How well do first-principles methods describe KCu(CO3)F (Pmc21)?

Volume: calculated: r2SCAN+U 12.81 Å³/atom; r²SCAN 12.84 Å³/atom | measured: 12.87 Å³/atom (diffraction)